According to DFT (PBEsol), In3PAs2 (space group Imm2) has a formation energy per atom of -0.19 eV per atom. According to DFT (PBEsol), RbCaInP2 (space group P-4m2) has an average volume per atom of 33.3 A^3/atom. According to rSCAN, ordered Ge0.125Si0.875 (space group Amm2) (remark: doubtful) has an electron effective mass m* of 0.33 mₑ. According to PET-MAD-S 1.6 (machine-learned potential), Pd2AuIn (space group Fm-3m) has an average volume per atom of 16.7 A^3/atom. According to PBE+D3(BJ), MoVS4 (space group P-6m2) (biaxial ε_∥ = -2.4%, (0001) plane) has a total magnetic moment per atom of 0.10 Bohr magnetons per atom. According to DFT (PBEsol), fluorite-type CoSi2 (space group Fm-3m) (-1% biaxial strain in the (001) plane) has a softest optical mode frequency at q = 0 (negative if unstable) of 331.2 cm-1. According to GLLB-SC, CdZnSSe (space group P3m1) (-1.5% biaxial strain in the (11-20) plane) has a direction-averaged hole mass m_h (harmonic mean) of 0.416 mₑ. At the DFT (PBEsol) level, KMgSb (space group P4/nmm) (-1.5% biaxial strain in the (001) plane) shows an electron effective mass m* of 0.29 mₑ. According to PET-MAD-S 1.6+D3(BJ) (machine-learned potential), MgZnAsI (space group P3m1) has an average volume per atom of 28.5 A^3/atom. At the PBE+U level, an atomically thin sheet of MnBi2Te4 (both in-plane lattice constants changed by +1.6%) shows an E_vac − E_VBM of 4.98 eV. According to optB88-vdW, Pd2Au (space group Cmcm) has an average volume per atom of 16.3 A^3/atom. According to DFT (PBEsol), smithsonite (zinc carbonate) has an average volume per atom of 9.3 A^3/atom. Experiment gives ZnCO3 (R-3c) a volume of 9.39 Å³/atom (diffraction). At the r2SCAN+rVV10 level, Hf2CS2 (space group I4/mmm) shows an average volume per atom of 20.4 A^3/atom. At the DFT (PBEsol) level, ordered Sn0.2Si0.8 (space group R3m) (biaxial ε_∥ = +0.75%, (0001) plane) shows an average volume per atom of 22.9 A^3/atom. According to DFT (r2SCAN), ordered CdSe0.5Te0.5 (space group C222) (P-4m2 ordered phase) has a cell parameter a of 6.359 Å, a b lattice parameter of 19.07 Å, a c lattice constant of 6.329 Å, a ρ_calc of 5.599 g cm⁻³ and a mean nearest-neighbor separation of 2.719 Å. According to vdW-DF, Li2TaNbO6 (space group R-3) has a bulk modulus K of 137 GPa. At the bond-order (force field) level, zinc-blende CdSe (space group F-43m) (-0.5% uniaxial strain along [110]) shows an average volume per atom of 27.6 A^3/atom. In the lab, unstrained CdSe (P63mc) shows a volume of 28.05 Å³/atom (diffraction). At the PET-OMat-S (machine-learned potential) level, W2TeO9 (space group Imma) (ordered, space group Imma, 44% unlike pairs) shows an average volume per atom of 15.4 A^3/atom. According to PET-MAD-S 1.6 (machine-learned potential), Cs2SiF6 (space group Fm-3m) (-1% uniaxial strain along [111]) has a strain energy of 0.110 meV/atom and a uniaxial normal stress (compression negative) of -0.195 GPa. At the PBE+U level, Cs2AgCr3F12 (space group R-3m) shows a maximum site-projected spin moment of 2.900 Bohr magnetons. At the GW (G0W0 from PBE) level, cubic perovskite PTO (Pm-3m starting model) shows a computed electronic band gap of 2.83 eV. At the GFN1-xTB (tight binding) level, ordered Sn0.1Si0.9 (space group I-4m2) (-1% [001] uniaxial strain) shows an average volume per atom of 22.8 A^3/atom. At the GW (G0W0 from LDA) level, cubic zirconium dioxide shows a computed electronic band gap of 4.98 eV. When it is measured, the band gap is 5.8 eV (cubic fluorite, indirect). At the MACE-MPA-0 (machine-learned potential) level, AlIn2GaO6 (space group R3) shows a softest optical mode frequency at q = 0 (negative if unstable) of 134.2 cm-1. According to DFT (PBE), an atomically thin sheet of ordered Hf0.5Zr0.5Se2 (both in-plane lattice constants changed by +1%) has an electron affinity χ of 5.06 eV. According to HSE06@PBE, an atomically thin sheet of molybdenum disulphide (MoS2) (with the lattice vectors of MoSe2) has a computed electronic band gap of 1.49 eV. According to DFT (PBEsol), Cu3Au-type Pt3In has a ρ_calc of 18.26 g cm⁻³, a mean nearest-neighbor separation of 2.823 Å, a cell parameter a of 3.993 Å and an average of the 12 shortest interatomic distances from the In site of 2.823 Å. Measurements on Pt3In (Pm-3m) find a density of 18.33 g/cm³ (yixunite) and a = 3.992 Å (L1_2). According to PW91, tetragonal perovskite BTO has a computed electronic band gap of 1.88 eV. Experiment gives it a band gap of 3.3 eV (tetragonal). At the DFT (PBE) level, Sn3SSe2 (space group P-3m1) (at a pressure of 4.5 GPa) (remark: without LO-TO splitting) shows a highest-frequency Γ mode without LO–TO splitting of 212 cm-1. At the hybrid DFT (HSE06) level, ZrPtS4 (space group P2/m) (biaxial ε_∥ = -1.6%, (100) plane) shows a computed electronic band gap of 1.25 eV. At the r2SCAN+D3(BJ) level, ordered Ga0.75In0.25N (space group P3m1) shows an average volume per atom of 12.5 A^3/atom. According to AM05, WO3 (space group Pm-3m) (-1% biaxial strain in the (001) plane) (remark: without LO-TO splitting) has a highest-frequency Γ mode without LO–TO splitting of 616 cm-1.